Simulation summary

GGA-PBEsol gives HfTi3O8 (Cmmm) (+0.75% biaxial strain in the (010) plane) a lattice parameter along the a axis of 6.600 angstrom, a unit-cell parameter b of 6.576 angstrom, a cell length c of 6.071 angstrom, a calculated density of 5.673 g cm⁻³, an average nearest-neighbor distance ⟨dNN⟩ of 1.967 angstrom and a shortest O–X distance (X in the first shell) of 1.951 angstrom.
r²SCAN gives cubic titanium orthosilicate (F-43m, cubic) (at p = 6 GPa) a cell volume per atom of 19.7 Å³/atom.
GGA-PBEsol predicts that BaPbZr2O6 (Pmm2) (-1% biaxial strain in the (001) plane) has a longest center-to-vertex distance in the Ba coordination polyhedron of 3.164 angstrom and a perpendicular strain ε⊥ along the (001) normal of 0.893 %.
In experiments on InP (F-43m), the band gap is 1.42 eV (zincblende, direct). GGA-PBE predicts that indium(III) phosphide has a computed Eg of 0.66 eV.
GGA-PBEsol predicts that NaVO2 (C2/m) (-0.5% biaxial strain in the (001) plane) has a longest center-to-vertex distance in the O coordination polyhedron of 2.046 angstrom and a perpendicular strain ε⊥ along the (001) normal of 0.302 %.
Experiment gives unstrained LiTaO3 (trigonal, R-3c) a = 5.22, c = 13.763 Å. Experiment gives unstrained LiTaO3 (trigonal, R3c) a density of 7.45 g/cm³ (single crystal, 298 K). GGA-PBEsol gives paraelectric lithium metatantalate (uniaxial strain ∥ [1-100]: -0.75%) a lattice parameter along the a axis of 5.156 angstrom, a cell length c of 13.70 angstrom, a calculated density of 7.421 g cm⁻³, an average nearest-neighbor distance ⟨dNN⟩ of 1.961 angstrom, a shortest O–X distance (X in the first shell) of 1.955 angstrom and a longest center-to-vertex distance in the O coordination polyhedron of 1.982 angstrom.
As measured, Y2NiMnO6 (P21/c) has an ordered moment of 3.12 μB (for Mn, 10 K, neutron powder diffraction). r²SCAN predicts that hexagonal yttrium nickel manganite (P-6m2, hexagonal) has a largest atomic spin magnetic moment of 3.641 μB.
r²SCAN predicts that monoclinic Sc3Y2N5 (C2/m, monoclinic) ((100) plane strained biaxially by +2%) has a longest center-to-vertex distance in the N coordination polyhedron of 2.460 angstrom and a perpendicular strain ε⊥ along the (100) normal of -0.882 %.
PET-OMat-S (machine-learned potential) gives tetragonal Ga5In5CoLa2 (I-4m2, tetragonal) (remark: without LO-TO splitting) a highest optical phonon frequency at Γ of 240 1/cm.
r²SCAN gives tetragonal HgCd2Se3 (I-4m2, tetragonal) a cell volume per atom of 29.2 Å³/atom.
r²SCAN gives trigonal ScYBi2O6 (P3m1, trigonal) an electron effective mass m* of 0.53 m₀.
PET-MAD-S 1.6 (machine-learned potential) predicts that In6GaTe6Se (R3m) (+1% biaxial strain in the (0001) plane) has a cell volume per atom of 29.3 Å³/atom.
GGA-PBE predicts that rhombohedral ordered Ge1.5Si1.5N4 (R3, rhombohedral) (uniaxial strain ∥ [0001]: -0.75%) has an average strain perpendicular to the loading direction of 0.146 %.
In the lab, unstrained FeNi (P4/mmm) shows a volume of 11.49 Å³/atom (diffraction). GGA-PBE gives monoclinic FeNi (C2/m, monoclinic) ((100) plane strained biaxially by +1.5%) a cell volume per atom of 11.6 Å³/atom.
MACE-MPA-0 (machine-learned potential) predicts that In2GaP3 (Cm) has an elastic-constant Debye temperature TD of 307.2 K.
r²SCAN predicts that rhombohedral SnTiCd2O6 (R3, rhombohedral) ((0001) plane strained biaxially by +2%) has a lattice parameter along the a axis of 5.496 angstrom, a cell length c of 14.66 angstrom, a calculated density of 6.333 g cm⁻³, an average nearest-neighbor distance ⟨dNN⟩ of 2.046 angstrom, a shortest Sn–X distance (X in the first shell) of 2.053 angstrom and a longest center-to-vertex distance in the Sn coordination polyhedron of 2.142 angstrom.
GGA-PBE predicts that RbAgAu6S4 (Cm) (-2% uniaxial strain along [010]) (remark: doubtful) has a unit-cell parameter b of 4.403 angstrom and an average nearest-neighbor distance ⟨dNN⟩ of 2.445 angstrom.
HSE gives orthorhombic TiSi2O6 (C222, orthorhombic) a computed lowest direct bandgap of 6.109 eV.
GGA-PBEsol gives rhombohedral ordered W0.8Mo0.2 (R-3m, rhombohedral) a cell volume per atom of 15.6 Å³/atom.
GGA-PBE gives tetragonal NiY2SiO6 (P4/mmm, tetragonal) a N(E) within ~0.2 eV of EF of 0.143 states/eV per atom, a spin polarisation of the electronic states near the Fermi level of -48.92 % and a largest atomic spin magnetic moment of 0.482 μB.
GGA-PBE gives hexagonal AlMn6BSb (P-6, hexagonal) (spin-polarized, FM) a magnetization M of 1.18 μB/atom.
PET-MAD-S 1.6 (machine-learned potential) predicts that tetragonal MgRb2F4 (I4/mmm, tetragonal) (cell parameters taken from K2MgF4) has a Hill shear modulus of 26.84 GPa, a Hill-averaged Young's modulus of 72.31 GPa, an elastic modulus C11 of 130.7 GPa, an elastic modulus C12 of 49.89 GPa, an elastic modulus C13 of 47.84 GPa and an elastic modulus C33 of 158.4 GPa.
LDA gives orthorhombic ordered CdSn0.5Ge0.5As2 (Fmm2, orthorhombic) a computed Eg of 0.00 eV.
PET-OMat-S (machine-learned potential) gives hexagonal AgNiLa (P-62m, hexagonal) a cell volume per atom of 21.1 Å³/atom.
GGA-PBEsol gives a sheet of GeSnSe4 (on the lattice of ZrSnSe4) an IP of 5.85 eV.
GFN1-xTB (tight binding) predicts that monoclinic Pb6SeTe5 (C2/m, monoclinic) has a cell volume per atom of 29.3 Å³/atom.
PET-OMat-S (machine-learned potential) gives TaRhCo2 (P4/mmm) (+1.5% biaxial strain in the (100) plane) (remark: without LO-TO splitting) a highest optical phonon frequency at Γ of 237 1/cm.
Experimentally, unstrained TiO2 (anatase, I41/amd) has a smallest direct gap of 3.5 eV. GGA-PBE predicts that anatase TiO2 (I41/amd) (-1.5% uniaxial strain along [001]) has a computed lowest direct bandgap of 2.378 eV.
HSE gives tetragonal Al4YN5 (I4/mmm, tetragonal) a computed Eg of 1.81 eV.
r²SCAN+D3(BJ)-ATM+SOC gives orthorhombic ordered In0.5Ga0.5N (Pna2_1, orthorhombic) (remark: doubtful: it includes the strain energy of another functional's geometry) an E_form of -0.39 eV/atom.
HSEsol gives monoclinic ordered Hf0.5Zr0.5GeO4 (Cm, monoclinic) a computed lowest direct bandgap of 5.819 eV.
r²SCAN predicts that orthorhombic Zn3CaO4 (Amm2, orthorhombic) ((010) plane strained biaxially by -1%) has a total energy per atom referenced to zero strain of 1.687 meV per atom and an average in-plane normal stress (+ tensile, − compressive) of -1.942 GPa.